First-principles data

crystal; space group; system; theory; remark; computed band gap E_g [eV]; measured
half-Heusler DyNiSb; -; -; r2SCAN+D4; 4f levels left out; 0.42; band gap 0.13 eV (quoted experiment)
α-NbO2; No. 88; -; HSE06+D3; -; 1.46; band gap 0.88 eV
monoclinic SrAl2O4; -; -; HSE; -; 5.92; band gap 6.5 eV
Ba2YInTe5; No. 36; geometry optimized at the r²SCAN+rVV10 level; PBEsol-1/2; -; 1.46; band gap 1.36 eV (powder, diffuse reflectance)
CaZn2P2; No. 164; -; r2SCAN+D4; -; 1.10; -
RbBiGeS4; No. 14; geometry optimized at the r²SCAN+rVV10 level; r2SCANh; -; 2.65; RbBiGeS4 (monoclinic): band gap 2.23 eV
cubic Dy2O3; -; r2SCAN-optimized structure; CAM-B3LYP; 4f levels left out; 8.60; band gap 5.0 eV
AgBiP2Se6; No. 148; -; r2SCAN+rVV10, corrected for spin-orbit coupling; -; 1.28; band gap 1.4 eV (powder, 295 K, diffuse reflectance)